DFT results

tetragonal SnO2 (P4_2/nmc, no. 137) was studied in SevenNet-l3i5 (machine-learned potential), where its softest optical mode frequency at q = 0 (negative if unstable) equals -43.52 cm^-1.
orthorhombic LaTiNO2 (Pmma, no. 51) was studied in mBJ (remark: doubtful), where its electron effective mass equals 0.69 m0.
orthorhombic Sn5S3Se2 (Imm2, no. 44) was studied in MACE-MPA-0 (machine-learned potential), where its E_form equals -0.42 eV atom⁻¹.
trigonal Hf3TaSe7Te (P3m1, no. 156) (-3% uniaxial strain along [0001]) was studied in rVV10, where its calculated VBM–CBM gap equals 0.00 eV.
Within DFT-PBEsol, monoclinic LiCrS2 (C2/m, no. 12) (+1% uniaxial strain along [001]) is found to have a longest Li–X distance (X = first-shell neighbor) of 2.579 angstrom and a strain averaged over the two transverse directions of -0.167 %.
Within HSE06@PBE, rhombohedral LiBiSe2 (R-3m, no. 166) is found to have a calculated VBM–CBM gap of 1.47 eV.
monoclinic Zr2TiMoSe8 (P2/m, no. 10) was studied in vdW-DF-cx (remark: doubtful: it includes the strain energy of another functional's geometry), where its E_form equals -1.07 eV atom⁻¹.
Within DFT-PBEsol, wurtzite AlN is found to have a cell volume per atom of 10.5 Å³ per atom. Experimentally, it has a volume of 10.43 Å³/atom (diffraction).
tetragonal SrLaGaO4 (I4mm, no. 107) was studied in DFT-PBE, where its calculated minimum direct energy gap equals 3.578 eV.
monoclinic Cs2Zn2Sb2SeS5 (Cm, no. 8) was studied in DFT (LDA), where its density ρ equals 4.599 g cm⁻³, its mean nearest-neighbour distance equals 2.553 angstrom, its unit-cell parameter a equals 14.82 angstrom, its cell length b equals 3.950 angstrom, its c-axis lattice parameter equals 10.85 angstrom and its lattice parameter β (conventional cell) equals 92.03 deg.
Within DFT-PBEsol, monoclinic GeBiSbTe4 (C2/m, no. 12) (+0.5% biaxial strain in the (010) plane) (remark: doubtful: the average over energy may be far from the value at the Fermi level itself, and can even change the other way) is found to have a D(E) averaged from about 0.4 eV below to about 0.4 eV above EF of 0.442 states/eV per atom.
Within DFT (LDA), a 2D form of NiSBr (+1.5% uniaxial strain along a shortest lattice vector) is found to have a transverse in-plane strain ε_trans of -0.452 %.
Within MACE-MPA-0 (machine-learned potential), MoNbCN (R3m) (remark: without LO-TO splitting) is found to have a highest Γ-point phonon frequency of 455 cm^-1.
tetragonal MgHfO3 (P4mm, no. 99) (on the lattice of MgTiO3) was studied in GW (G₀W₀@PBE), where its calculated VBM–CBM gap equals 3.45 eV.
Within PET-OMat-S (machine-learned potential), tetragonal TaNbRu2 (P4/mmm, no. 123) (+0.8% biaxial strain in the (001) plane) is found to have a strain-induced change in total energy of 1.911 meV/atom and a mean biaxial stress (tension positive) of 2.347 GPa.
monoclinic LiAsSe2 (C2/m, no. 12) was studied in r2SCAN+D3(BJ), where its hole effective mass (harmonic mean over directions) equals 0.346 m0.